Simulation summary

At the r2SCAN+rVV10 level, monoclinic Mg3HgCd2Sb12 (100) (C2) shows an E_surf of 0.53 J/m^2.
At the PBEsol level, orthorhombic V2RuSi (Ama2) shows an ωln of 27.3 meV, a clean-limit London penetration depth of 52 nm, a coherence length ξ of the defect-free superconductor of 1510 nm and an electron–phonon coupling constant times mean square phonon energy of 326 meV².
According to r2SCAN+U, tetragonal MgCoAlO4 (P4_122) has a net magnetization of 0.00 μ_B/atom.
According to AMSET without the carriers' screening of phonons (r2SCAN's bands fitted to HSE06's, with spin-orbit coupling), rhombohedral Cu3AgSnP10 (R3m) (temperature: 600, bands: hse06, carriers: electrons, doping: 19) has an AMSET electron drift mobility at T = 600 K of 249 cm²/Vs, an electron drift mobility along the second-best axis at T = 600 K from AMSET of 273 cm²/Vs, a POP share of the total electron scattering rate at 600 K (pure crystal) of 93 %, a Fröhlich scattering rate for electrons in the pristine material at 600 K of 22.8 per ps, a μn from AMSET at 600 K and 10¹⁹ electrons/cm³ of 171 cm²/Vs and an electrical conductivity at an electron concentration of 10¹⁹ cm⁻³ and 600 K (AMSET) of 274 S/cm.
According to r²SCAN, orthorhombic CuTaWSe4 (Pmn2_1) has an incompressibility of 83 GPa.
According to Meep, on r2SCAN, monoclinic SrRh2Bi2 (P2_1/m) has an ER of the wire-grid polarizer (WGP) at 365 nm of 18.3 dB and a wire-grid polarizer transmittance at 365 nm of 66 %.
According to r²SCAN, NbMo2Al (Fm-3m) has a net magnetization of 0.00 μ_B/atom.
According to r2SCAN, intrinsic part, bands filled at 300 K, trigonal Na2TlBi3 (P-3m1) has a spin Hall conductivity (r2SCAN) of 282 ħ/e S/cm and a r2SCAN spin Hall conductivity with spin polarization parallel to the spin current of 60 ħ/e S/cm.
According to r2SCAN+rVV10, tetragonal Cs2CdSn (P4_2/m) has a net magnetization of 0.00 μ_B/atom.
At the Boltzmann equation in r2SCAN level, orthorhombic magnesium cobaltite (Pnma) shows an off-diagonal share of the lattice thermal conductivity at 300 K from r2SCAN Boltzmann transport of 4.60 %, a κL,max/κL,min at 300 K (r2SCAN, BTE) of 3.99, a lattice thermal conductivity along the least conductive direction at 300 K (BTE, r2SCAN) of 6.50 W/(m K), an average phonon linewidth-to-frequency ratio at 300 K from the Boltzmann transport equation with r2SCAN of 1.18 % and a r2SCAN BTE lattice thermal conductivity at 300 K, averaged over x, y and z of 14.00 W/(m K).
According to PBEsol, with independent particles, tetragonal CaRu4B4 (P4_2/n) (gap: HSE06) has a thickness giving an optical density (OD) of 3 at a wavelength of 193 nm of 54 nm, a 193 nm refractive index (RI) of the film of 1.65 and a thin-film extinction coefficient (k) at λ = 193 nm of 1.99.
According to r2SCAN with the gap of HSE06, with independent particles, orthorhombic AlBS3 (Cmc2_1) has a largest principal refractive index in the long-wavelength limit of 2.60 and an oscillator energy in the single-oscillator model of refractive index dispersion of 5.4 eV.
At the r2SCAN+U level, orthorhombic NiPd4O5 (Ama2) shows a modulus of rigidity (G) of 43 GPa and a Young's modulus of elasticity of 118 GPa.
At the r²SCAN level, orthorhombic SrV3O9 (C222_1) shows an incompressibility of 29 GPa.
According to Boltzmann equation in r2SCAN+rVV10, with Zn's mass set to 28.1, ZnSi2S (R3m) (temperature: 300, mass of: Zn, mass: 28.1) has a κl,avg (300 K, BTE, r2SCAN, mass of one element modified) of 31.11 W/(m K), a largest eigenvalue of κ_lat (r2SCAN, phonon BTE, T = 300 K, one element's mass altered) of 32.34 W/(m K), a lattice thermal conductivity along the least conductive direction at 300 K (BTE, r2SCAN, one element's atomic mass modified) of 28.64 W/(m K), a r2SCAN-BTE phonon thermal conductivity anisotropy factor (highest/lowest direction) at 300 K after changing the atomic mass of one element of 1.13, a direction-averaged κL at 300 K without isotope scattering (r2SCAN phonon BTE, modified atomic mass for one element) of 32.13 W/(m K) and an average frequency-normalised phonon broadening at 300 K from Boltzmann transport in r2SCAN with a modified mass for one element of 0.82 %.
According to r²SCAN, tetragonal Ni2Cu4Ga6Al3 (109) (P4/mmm) (without spin polarization) has a work function Φ of 4.55 eV.
At the HSE06 level, hexagonal LiGaGe6 (P6_1) shows a calculated band gap of 1.18 eV.
According to PBEsol, tetragonal FeCoNi2 (P4/mmm) has an electron-phonon resistivity at 300 K along the direction of highest conductivity of 1.97 μΩ·cm, an average transport spin polarization P (phonon scattering only) of 93 %, a magnitude of the average transport spin polarization (electron–phonon scattering only) of 93 % and a phonon-limited current spin polarization P, maximized over direction of 94 %.
According to r²SCAN, the (310) surface of ScNb4C4H (I4/m) has a work function Φ of 3.46 eV.
According to r²SCAN, tetragonal ScHf4C5 (I4/m) has a cell volume per atom of 12.5 Å³/atom.
At the r2SCAN+rVV10 level, KTlGa2Te3 (C2/m) shows an aa component of the lattice thermal conductivity tensor at 300 K (BTE with r2SCAN force constants) of 0.73 W/(m K), a lattice contribution to the thermal conductivity along b at 300 K (Boltzmann transport, r2SCAN meta-GGA) of 0.61 W/(m K), a κL along c at 300 K (r2SCAN-BTE) of 0.49 W/(m K), a phonon MFP at 50% of cumulative κL at 300 K from the Boltzmann transport equation with r2SCAN of 9.3 nm, a direction-averaged phonon thermal conductivity of the isotopically pure crystal at 300 K from the Boltzmann transport equation with r2SCAN of 0.60 W/(m K) and a four-phonon (4ph) share of scattering among the phonons responsible for heat transport at 300 K from the Peierls–Boltzmann equation in r2SCAN of 19.8 %.
According to r2SCAN+rVV10, α′-gallium sesquisulfide (Cc) has a modulus of rigidity (G) of 28 GPa and a Young's modulus of elasticity of 69 GPa.
At the r²SCAN level, CaRhIr (Cmcm) shows an enthalpy of formation of -0.50 eV per atom.
At the r²SCAN level, the (100) surface of Ca3AlSb3 (Pnma) shows a valence band maximum below the vacuum level of 3.68 eV.
According to HSE06, monoclinic SrLaZrTaO4N2 (Pc) has an enthalpy of formation of -2.73 eV per atom.
At the HSE06 level, SrIn2O4 (Fd-3m) shows a cell volume per atom of 15.1 Å³/atom. As measured, SrIn2O4 (Pnma) has a volume of 13.10 Å³/atom (diffraction).
According to r2SCAN+rVV10, MgBe2S3 (R3m) has a density ρ of 2.40 g cm⁻³, an E_hull (compound itself excluded from the hull) of 142 meV per atom and a cohesive energy per atom of 4.39 eV per atom.
According to r2SCAN+rVV10, hexagonal Al5C3N (P6_3/mmc) has a cell volume per atom of 11.1 Å³/atom. Experimentally, Al5C3N (P63mc) has a volume of 11.22 Å³/atom (diffraction).
At the isotropic Eliashberg theory in r2SCAN level, δ-titanium mononitride shows a superconducting transition temperature from isotropic Eliashberg theory of 11.6 K. Experimentally, TiN (Fm-3m) has a superconducting temperature of 4.8 K (fcc).
At the r²SCAN level, hexagonal Ca2Rh3In (10-11) (P6_3/mmc) shows an E_surf of 1.16 J/m^2.
At the r2SCAN+U level, tetragonal Cu2SiO4 (P4_2/mcm) shows a cell volume per atom of 11.1 Å³/atom.
At the r2SCAN+rVV10, for the best-conducting or the mean polarisation level, LiBaTe2 (P4/nmm) shows a lowest plasmon energy ħω_p (highest-conductivity or averaged polarization) of 2.11 eV.